Simulation summary

Formula; Symmetry; Case; measured; Functional; Remark; Result
Nb5AlSn2; I4/mcm; (210) surface; -; DFT-r2SCAN; -; surface energy 2.04 J m⁻²
Ag2BeSnSe4; I-4; -; -; DFT-HSE06; -; "computed minimum direct band gap 1.46 eV; density 5.57 g cm⁻³; formation energy with respect to competing phases 1 meV per atom"
ErFeIr; Imma; -; -; DFT-r2SCAN; 4f levels left out; computed band-gap energy 0.00 eV
CuFeO3; R-3; -; -; HSE06, harmonic; -; O-projected mean phonon frequency ⟨ω⟩ from HSE06 447 cm⁻¹
Ti2NbSn(130) surface; Cmcm; -; -; DFT-PBEsol; -; surface energy 2.00 J m⁻²
Bi24V2O41; P222; -; -; DFT-r2SCAN; without LO-TO splitting; highest optical phonon frequency at Γ 819 cm⁻¹
SrInIO6; P-31c; -; -; DFT-r2SCAN; -; V/N 14.7 Å³ per atom
Rb2OsO5(101) surface; I4mm; -; -; DFT-r2SCAN; -; surface energy 0.13 J m⁻²
CsCl-type MgRh; Pm-3m; -; -; DFT-r2SCAN; -; "twice the first moment of the Eliashberg function α²F(ω) 63 meV²; Allen-Dynes logarithmic average frequency ω_ln (r2SCAN, any SOC correction included) 14.7 meV"
In3GaP4; P-43m; -; In0.75Ga0.25P (P63mc): band gap 1.6 eV (nanostructure, 10 K, photoluminescence assigned to band-to-band emission); r2SCAN+rVV10; -; computed band-gap energy 1.24 eV
CaFe2O4-type BaLa2O4; -; -; -; Boltzmann equation in r2SCAN; -; "relative coherence contribution to the lattice thermal conductivity at 300 K (BTE, r2SCAN) 24.34 %; κ_L anisotropy (max/min) at 300 K from the r²SCAN phonon BTE 2.04; lowest principal lattice thermal conductivity at 300 K from the phonon Boltzmann equation with r2SCAN force constants 1.34 W m⁻¹ K⁻¹; mean phonon Γ/ω (r2SCAN, 300 K) 5.3 %; orientation-averaged phonon thermal conductivity at 300 K from r²SCAN Boltzmann transport calculations 1.86 W m⁻¹ K⁻¹"
Ag2ZnSnSeS3; Cm; -; -; DFT-r2SCAN; -; "λ (r2SCAN, 0.1 holes/atom) 0.31; r2SCAN ω_ln for hole doping of 0.1 per atom 9.5 meV; r2SCAN superconducting transition temperature from anisotropic theory with 0.1 holes per atom 0.0 K; superconducting T_c at 0.1 holes/atom (r2SCAN) 0.0 K"
AcSiSe3; P21/c; -; -; DFT-r2SCAN; -; ε_inf 6.34
KSbS2; C2/c; -; -; BSE on r2SCAN; -; "linear dichroism in S K-edge XAS 0.19 Mb; BSE depth of the lowest-energy S K-edge XAS peak below the CBM 0.7 eV"
AgAlSiTe4; I-4; -; -; DFT-r2SCAN; -; computed band-gap energy 1.51 eV
CuBSeS; Cc; -; -; time-dependent r2SCAN; -; energy loss at the strongest EEL peak by time-dependent density functional theory 21.4 eV
Ga3O3(PO4); R3m; (11-23) slab; -; DFT-r2SCAN; may be polar; surface energy 1.41 J m⁻²
MnFeGa; P63/mmc; -; -; DFT-r2SCAN; -; computed band-gap energy 0.00 eV
perovskite SrHfS3; Pnma; (100) surface; -; r2SCAN+rVV10; -; surface energy 0.81 J m⁻²
BeZnSi2P4; I-4; -; -; G0W0 from r2SCAN (with r2SCAN's spin-orbit coupling added); -; "minimum vertical band gap from one-shot GW with spin-orbit coupling 2.15 eV; computed difference between the direct and fundamental band gaps (G0W0+SOC) 0.00 eV"
Sn2TeS; P21/m; -; -; HSE06, on the structure from r2SCAN+rVV10; -; high-frequency dielectric constant (HSE06) 16.25
Cs4BaI5; R-3m; -; -; DFT-r2SCAN; -; net magnetization 0.00 μ_B/atom
ZnTiNb2O8(221) surface; C2/c; -; -; r2SCAN+rVV10; -; surface energy 1.15 J m⁻²
HfZrOs2; Fm-3m; -; -; Eliashberg theory (on r2SCAN's linear response, with PBEsol's spin-orbit correction); -; "r2SCAN electronic specific heat coefficient γ, including any spin-orbit correction 1.56 mJ/(mol K²); anisotropic Eliashberg Tc with the r2SCAN functional (incl. SOC correction, if any) 0.0 K; electron-phonon mass enhancement parameter λ 0.09; isotropic Migdal–Eliashberg critical temperature 0.0 K; λ⟨ω²⟩ (r2SCAN, with any SOC correction) 39 meV²; Allen-Dynes logarithmic average frequency ω_ln (r2SCAN, any SOC correction included) 18.8 meV"
Hf4GaC3; P63/mmc; -; -; DFT-r2SCAN; -; "fraction of the positive contribution to thermal expansion canceled by modes with negative Grüneisen parameters at 300 K (r2SCAN) 0.00 %; mean linear thermal expansion coefficient at 300 K within the full quasi-harmonic approximation (r2SCAN) 6.4 ppm/K"
Ti8SnSi7; P-1; -; -; r2SCAN, quasi-harmonic to first order; -; "r²SCAN orientation-averaged coefficient of linear thermal expansion at 300 K 8.6 ppm/K; linear thermal expansivity α averaged from 300 K to 1000 K using the r2SCAN meta-GGA 9.7 ppm/K; r2SCAN-calculated mean Grüneisen constant at 300 K 1.56; (∂P/∂T)_V at 300 K (r2SCAN) 3.63 MPa/K"
SbAsSe3; P21/c; -; -; r2SCANh; -; net magnetization 0.00 μ_B/atom
Pd2SnBi(101) surface; Pmmn; -; -; r2SCAN+rVV10; -; surface energy 1.05 J m⁻²
Y3Zr2N4; P-3m1; -; -; DFT-r2SCAN; -; "density 6.13 g cm⁻³; formation energy with respect to competing phases 45 meV per atom; crystal binding energy relative to isolated atoms 6.49 eV per atom; density of states at the Fermi energy 0.22 per eV per atom"
defect chalcopyrite CdGa2Te4(101) surface; -; -; -; r2SCAN+rVV10; may be polar; surface energy 0.54 J m⁻²
BaMn4Cl12; Im-3; -; -; r2SCAN+DMFT at 600 K with no U on the anions, paramagnetic, from the conductivity under 0.5 eV; -; plasma energy from the DMFT conductivity integrated up to 0.5 eV 1.43 eV
ZnAlAsSe(11-20) surface; R3m; -; -; r2SCAN+rVV10; -; valence band maximum below the vacuum level 5.79 eV